First-principles data

Cs3Rb2Br2I3 (I4/mmm)
functional: r²SCAN+rVV10
theoretical direct band gap: 4.217 eV

LiNa2CuTe2 (No. 187)
functional: LDA
theoretical direct band gap: 0.895 eV

GaI3, two-dimensional crystal, lattice parameters set to InI3 values
functional: HSE06+D3(BJ)
theoretical direct band gap: 2.445 eV

ordered Ge0.5Si0.5O2 (No. 216), lattice parameters set to SnSiO4 values
functional: B3LYP
theoretical direct band gap: 3.897 eV

ZrGeSi4N8 (No. 6), +2% [001] uniaxial strain
functional: HSE06@PBE
theoretical direct band gap: 3.901 eV

Pb2ZrTiO6 (No. 38)
functional: PBE
theoretical direct band gap: 2.311 eV

InGaO3 (No. 155), (0001) biaxial strain, ε = -1.2%
functional: GLLB-SC
theoretical direct band gap: 3.389 eV
lab value: unstrained InGaO3 (β-Ga2O3 type, C2/m): band gap = 3.3 eV (approximate)

MgSn5O6 (No. 8), +1.6% [010] uniaxial strain
functional: r²SCAN
theoretical direct band gap: 1.737 eV

ScTeCl, sheet
functional: HSE06
theoretical direct band gap: 3.074 eV

HfSnSe4, two-dimensional crystal
functional: HSE06
remark: doubtful: the step to a band edge, which was taken from another method's bands, may not hold here
theoretical direct band gap: 0.995 eV

Al4N3P (No. 6)
functional: HSE06@PBE
theoretical direct band gap: 1.380 eV

AlSb, -2% [111] uniaxial strain
functional: GW (G₀W₀@PBE)
theoretical direct band gap: 1.910 eV
lab value: unstrained AlSb (zincblende, F-43m): smallest direct gap = 2.22 eV (298 K, electroreflectance)

Li2TaNbO6 (Amm2), at 5 GPa
functional: PBE
theoretical direct band gap: 3.462 eV

alpha-LiFeO2-type LiInO2
functional: HSE06@PBE
theoretical direct band gap: 4.031 eV

Zr3Si3N8 (No. 146), +0.5% [0001] uniaxial strain
functional: PBE0@PBE
theoretical direct band gap: 4.469 eV

AlInGa2S6 (R3), +2.4% biaxial strain in the (0001) plane, other dimensions held
functional: TPSS
theoretical direct band gap: 1.075 eV

BaSrHf2O6 (No. 123), (001) biaxial strain, ε = +0.8%
functional: PBE
theoretical direct band gap: 3.874 eV

SnC7 (No. 215)
functional: HSE06@PBE
theoretical direct band gap: 2.451 eV

cubic Li2S
functional: GW (G₀W₀@LDA)
theoretical direct band gap: 6.002 eV

NaNbO3 (No. 221)
functional: r²SCAN
theoretical direct band gap: 2.905 eV
lab value: NaNbO3 (Pbcm): smallest direct gap = 4.45 eV (295 K, spectroscopic ellipsometry)

ordered MoSe0.5Te1.5 (No. 156), (0001) biaxial strain, ε = -0.5%
functional: GW (G₀W₀@PBE)
theoretical direct band gap: 1.149 eV

Sc2YAlO6 (P-6m2)
functional: HSE06
theoretical direct band gap: 5.071 eV

2H-AlP, +1% [1-100] uniaxial strain
functional: PBE0
theoretical direct band gap: 3.860 eV
lab value: unstrained AlP (zincblende, F-43m): smallest direct gap = 3.63 eV (4 K, optical)

La3Ti2N3O4 (No. 119), -1.5% [001] uniaxial strain
functional: PBEsol0
theoretical direct band gap: 2.851 eV

Rb2PdCl4 (No. 123)
functional: HSE06
theoretical direct band gap: 3.112 eV

BaGeO2, sheet
functional: HSE06
theoretical direct band gap: 2.781 eV

K2BiSbO6 (R3), -4.5% biaxial strain in the (10-10) plane
functional: PBEsol
theoretical direct band gap: 1.546 eV

ordered Ge0.125Si0.875 (No. 25), under +4.5% shear between [100] and [010]
functional: LDA
remark: doubtful: the gap is so narrow that the bands may be crossed or inverted
theoretical direct band gap: 0.453 eV

InAl3P2As2 (Pmm2), at 1.5 GPa
functional: PBEsol
theoretical direct band gap: 1.259 eV

Ca3AsSb (Pmm2), +1% biaxial strain in the (001) plane
functional: B3LYP
theoretical direct band gap: 1.796 eV

elpasolite Cs2LiYCl6
functional: GW (G₀W₀@PBE)
theoretical direct band gap: 7.818 eV
lab value: band gap = 7.5 eV (estimate from optical spectroscopy)

Sc2AlN3 (No. 164)
functional: HSE03
theoretical direct band gap: 2.260 eV